Computed values

Within rSCAN, L10 FePt [P4/mmm] is found to have a near-Fermi-level density of states (DOS, window half-width ≈ 0.2 eV) of 0.625 states/eV per atom, an average Fermi velocity of 5.313 10⁵ m/s, a near-E_F spin polarization of -56.39 % and a largest local spin magnetic moment μ_spin of 3.227 μ_B. Measurements on it find an ordered moment of 2.8 μB (for Fe, by neutron diffraction, on a bulk sample).

ordered InSb₀.₇₅As₀.₂₅ [P4̄3m] was studied in DFT-PBEsol, where its average volume per atom equals 33.0 Å3/atom.

Within PBE0@PBE, low cristobalite (silica) is found to have a calculated smallest valence-to-conduction band gap at the same k-point of 8.173 eV. When SiO2 (P42/mnm) is measured, the optical gap is 8.75 eV (single crystal, 290 K, optical absorption threshold).

Within PBE+U, Cr1 Li1 O4 Rh1 [Imma] is found to have an average volume per atom of 10.9 Å3/atom.

Within DFT-PBEsol, Ba2 O6 Pa1 Y1 [Fm3̄m] (under an applied pressure of 2.5 GPa) (remark: doubtful: the result may have an error that comes from the set-up or the analysis) is found to have a hole effective mass (harmonic mean over directions) of 0.955 mₑ.

Within GW (G0W0@PBE), Cl1 F2 Rb1 [R3̄m] is found to have a calculated smallest valence-to-conduction band gap at the same k-point of 7.378 eV.

A sheet of NbSe2 was studied in PW91, where its near-Fermi-level density of states (DOS, window half-width ≈ 0.2 eV) equals 0.702 states/eV per atom.

Co6 Nb1 W1 [P6̄m2] (non-spin-polarized) was studied in DFT (r2SCAN) (remark: doubtful: it includes the strain energy of another functional's geometry), where its energy difference ΔE relative to the calculation started from ferromagnetic (FM) order equals 50.35 meV per Co atom.

I1 P1 W1 [P6̄m2] was studied in PW91, where its near-Fermi-level density of states (DOS, window half-width ≈ 0.2 eV) equals 0.547 states/eV per atom.

Within DFT-PBE, C2 Mo1 Si1 W2 [Amm2] (under +4.5% shear between [001] and [010]) is found to have a near-Fermi-level density of states (DOS, window half-width ≈ 0.2 eV) of 0.433 states/eV per atom, an energy difference ΔE with respect to the unstrained lattice of 4.468 meV per atom and a shearing stress (τ) of 2.749 GPa.

Within DFT-PBEsol, a 2D form of WS₂ (tungsten disulfide) (remark: without LO-TO splitting) is found to have a top zone-centre optical mode of 438 cm-1.

Within DFT-PBEsol, Cu4 O1 S1 [P4̄3m] (uniaxial [111] strain of -1%) is found to have an energy difference ΔE with respect to the unstrained lattice of 0.002 meV per atom and an applied uniaxial stress (σ > 0 for tension) of 0.012 GPa.